Computed values

When Si (Fd-3m) is measured, the highest zone-centre phonon is 520 cm⁻¹ (diamond cubic, single crystal, micro-Raman). Within DFT-PBE, Si (remark: without LO-TO splitting) is found to have a highest optical phonon frequency at Γ of 500 cm-1.
Zn2SeTe in P-4m2 was studied in PET-OMAD-S (machine-learned potential), where its average volume per atom equals 25.1 A^3/atom.